Calculated properties

Within rVV10, AlH$_{3}$ (R$\bar{3}$c) is found to have a lattice parameter a of 4.497 Å and a lattice parameter c of 11.832 Å. In the lab, it shows a = 4.449, c = 11.804 Å (α).

Within HSE06, corrected for spin-orbit coupling, Ni$_{2}$ZrSn (Fm$\bar{3}$m) is found to have a formation energy from the elements of -0.6 eV atom⁻¹.

full-Heusler Ru$_{2}$TiSi was studied in r2SCAN, where its average volume per atom equals 13 Å³ per atom.

rutile PbO$_{2}$ was studied in RPBE, where its formation energy from the elements equals -0.6 eV atom⁻¹. In experiments on it, the formation enthalpy is -274 kJ/mol, or -0.948 eV/atom (298 K, Kubaschewski thermochemical tables).

Within HSE06+D3, orthorhombic CsPbBr$_{3}$ (Pnma) is found to have a computed minimum direct band gap of 2.65 eV.

Within PET-OMATPES (a learned potential that was trained on r2SCAN), at its own relaxed structure and not DFT's, Mn$_{2}$O$_{3}$ (Pbca) (remark: in space group Pa-3) is found to have a formation energy from the elements of -2.1 eV atom⁻¹. Measurements on Mn2O3 (Pbca) find a formation enthalpy of -958 kJ/mol (orthorhombic).

Within r2SCAN+D3, α-Li$_{3}$BO$_{3}$ is found to have a lattice parameter a of 3.205 Å, a b-axis length of 9.096 Å, a lattice parameter c of 8.220 Å and an angle β between lattice vectors a and c of 100.73 degrees.

CsCl-type TlBr (Pm$\bar{3}$m) was studied in OFR2 (remark: without LO-TO splitting), where its highest Γ-point phonon frequency equals 38 cm⁻¹. In experiments on it, the zone-centre TO phonon is 43 cm⁻¹ (table mostly at 300 K).

Within revPBE, Zr$_{5}$Sn$_{3}$ (P6$_{3}$/mcm) is found to have a lattice parameter a of 8.580 Å and a lattice parameter c of 5.834 Å. Measurements on it find a = 8.461 Å (Mn5Si3 type).

Within BEEF-vdW, YbVO4 (I41/amd) is found to have a formation energy from the elements of -2.7 eV atom⁻¹.

Within vdW-DF2, orthorhombic NaBF$_{4}$ is found to have an average volume per atom of 12 Å³ per atom. Experiment gives it a volume of 12.11 Å³/atom (diffraction).

Within r2SCAN+rVV10, LiSrAlF$_{6}$ (LiSAF) is found to have a cohesive energy per atom of 5.30 eV atom⁻¹.

Within LAK, Mg3Al2Si3O12 (Ia-3d) is found to have a stiffness matrix element C33 of 300 GPa, a stiffness matrix element C44 of 89.3 GPa and a stiffness matrix element C66 of 89.3 GPa. In experiments on it, the C44 is 91.6 GPa (pyrope, garnet, single crystal, 298 K).

ThSi2-type BaGe$_{2}$ was studied in optB86b-vdW, where its formation energy from the elements equals -0.6 eV atom⁻¹.

Within MS2, V (Im$\bar{3}$m) is found to have an average volume per atom of 13 Å³ per atom. As measured, V (Im-3m) has a volume of 13.86 Å³/atom (diffraction).

Within HSEsol, rock-salt CoO (Fm-3m) (remark: without LO-TO splitting) is found to have a highest Γ-point phonon frequency of 367 cm⁻¹. In experiments on it, the highest zone-centre phonon is 335.7 cm⁻¹ (rocksalt, paramagnetic, single crystal, 295 K, infrared reflectivity).

cotunnite-type CaH$_{2}$ (Pnma) was studied in HSE06, where its computed minimum direct band gap equals 4.87 eV.

δ-HfN was studied in HSE06+D3, where its compression modulus equals 306 GPa. Measurements on it find a bulk modulus of 260 GPa.

La$_{3}$LuSe$_{6}$ (Pnnm) was studied in PBE, where its average volume per atom equals 28 Å³ per atom. Measurements on it find a volume of 26.68 Å³/atom (193 K, diffraction).

Within MACE-MPA-0 (a learned potential that was trained on PBE), at its own relaxed structure and not DFT's, ScCl$_{3}$ (R$\bar{3}$) is found to have an average volume per atom of 30 Å³ per atom. When it is measured, the volume is 26.11 Å³/atom (293 K, diffraction).

1T-NiTe$_{2}$ (P$\bar{3}$m1) was studied in r2SCAN+rVV10, where its magnetic moment equals 0.0 μB per atom.

Bi7O5F11 (C2) (on the r2SCAN structure) was studied in DD-RSH-CAM with spin-orbit coupling, where its computed E$_{gap}$ equals 6.0 eV. Measurements on it find a band gap of 4.05 eV (UV-vis diffuse reflectance).

B1 MgS was studied in HSEsol, where its computed E$_{gap}$ equals 3.8 eV.

Within PBE+D3, CeRu4Sb12 (Im-3, No. 204) is found to have a shear modulus (isotropic average) of 59.8 GPa, an isotropic modulus of elasticity E of 151 GPa, an aggregate Poisson's ratio of 0.262, a stiffness matrix element C11 of 217 GPa, a stiffness matrix element C12 of 50.4 GPa and a stiffness matrix element C13 of 50.4 GPa. When it is measured, the C11 is 155 GPa (filled skutterudite, single crystal, 4.2 K, ultrasonic phase comparison).